Simulation summary

formula	space group	system	theory	remark	result	measured
La3CdP3Te	R3m	-	evGW0	-	calculated band gap 0.6 eV	-
PdXe₃₅	P-6m2	(10-13) surface	r2SCAN+rVV10	perhaps lowered by a distortion	E_surf 0.0 J/m²	-
CdAgAsS₃	P4₃22	-	DFT-HSE06	-	calculated band gap 2.2 eV	CdAgAsS3 (C2/c): band gap = 2.2 eV (powder)
lanthanum palladium boride (LaPd₄B)	P6/mmm	(10-11) surface	DFT-r2SCAN	-	work function 3.9 eV	-